Q: What does an optimally tuned hybrid (PBE-based) give for ScH2I (space group Pcca, orthorhombic)?
A: The tuned share of exact exchange at short range is 27.3 % and the spread of the Wannier function that it's tuned on is 1.68 Å².

Task: estimate the r2SCAN meta-GGA result for the (0001) Ni2Al5Se2 surface (space group R-3m, rhombohedral) (NM calculation).
Answer: work function 5.2 eV

Task: estimate the r2SCAN+U result for Cu2Ta4O11 (space group C2/c, monoclinic).
Answer: volume 12 Å³ per atom

Q: What does r2SCAN meta-GGA give for SrB6C15N3 (space group P-6)?
A: The bulk modulus is 104 GPa.

Q: What does r2SCAN meta-GGA give for the (1 1 0) Fe5Zn surface (space group P4/mmm, tetragonal)?
A: The work function is 4.8 eV.

Task: estimate the r2SCAN meta-GGA result for LiCa6LaTi8O24 (space group Pm, monoclinic).
Answer: hole self-trapping energy 0.49 eV and depth of the self-trapped hole's level 1.43 eV

Task: estimate the r2SCAN meta-GGA result for MnCo6Ir2 (space group P-31m, trigonal).
Answer: shear modulus 89 GPa and Young's modulus 235 GPa

Task: estimate the r2SCAN+U result for the (111) surface of La2MnO4 (space group P42/ncm).
Answer: surface energy 0.9 J/m²

Q: What does r2SCAN meta-GGA give for NaHg2AlO4 (space group P2/c, monoclinic)?
A: The net magnetic moment is 0.0 μB per atom.

Q: What does r2SCAN, with faces that a learned potential relaxed and DFT didn't give for RbCuGaSb2O8 (space group P42/m, tetragonal)?
A: The formation energy of a 5 nm particle, from slabs that a learned potential relaxed and DFT didn't is -1.517 eV per atom.

Task: estimate the HSEsol result for Cs7CuPt4Br8Cl16 (space group Cmm2, orthorhombic).
Answer: net magnetic moment 0.0 μB per atom

Task: estimate the HSE06 hybrid DFT result for Pr2CuO4 (space group Cmce, orthorhombic) (remark: 4f levels left out).
Answer: calculated least direct gap 3.53 eV

Task: estimate the r2SCAN+rVV10 result for Ra(NO3)2 (space group Pa-3, cubic).
Answer: volume 16 Å³ per atom

As measured, CuInTe2 (I-42d) has a band gap of 0.95 eV.
Task: estimate the HSE06 hybrid DFT result for CuAu-type CuInTe2.
Answer: calculated least direct gap 0.87 eV

Q: What does r2SCAN+rVV10 give for CsTaWN4 (space group P-3m1, trigonal)?
A: The density is 5.99 g/cm³, the energy above competing phases is 70 meV/atom and the cohesive energy is 6.08 eV/atom.

Task: estimate the r2SCAN+rVV10 result for the (101) surface of Rb4SeS (space group P4/mmm).
Answer: semilocal ionisation energy 3.10 eV and semilocal electron affinity 0.94 eV

Q: What does HSE06 hybrid DFT give for SrCaFe2O5 (space group P212121, orthorhombic)?
A: The calculated least direct gap is 3.32 eV.

Task: estimate the r2SCANh result for Ag15InAl16Te8S24 (space group P1, triclinic).
Answer: calculated band gap 2.0 eV

Q: What does r2SCAN+rVV10 give for ordered GeSe0.75S0.25 (space group Pm, monoclinic)?
A: The volume is 23 Å³ per atom.

Q: What does r2SCAN meta-GGA give for He_i in AlZr6N8 (space group Fm-3m, cubic)?
A: The change of the cell's net moment with one He atom added is 0.00 μB.

Task: estimate the r2SCAN+rVV10 result for the (100) surface of TlCd3O(OH)4F3 (space group P21) (remark: about 1.0 eV less on a face of like energy).
Answer: semilocal ionisation energy 7.27 eV and semilocal electron affinity 5.62 eV

Q: What does r2SCAN+rVV10 give for CsCuHgSnS4 (space group C2, monoclinic)?
A: The net magnetic moment is 0.0 μB per atom.

Experiment gives CuTa2O6 (phase not stated) a band gap of 2.4 eV.
Task: estimate the r2SCAN+U+rVV10 result for CuTa2O6 (space group P42/mnm).
Answer: calculated band gap 1.6 eV

Q: What does r2SCAN+rVV10 give for IrZnAl2 (space group Fm-3m, cubic)?
A: The density is 9.38 g/cm³, the energy above competing phases is 180 meV/atom, the cohesive energy is 4.65 eV/atom and the states at Fermi level is 0.26 per eV per atom.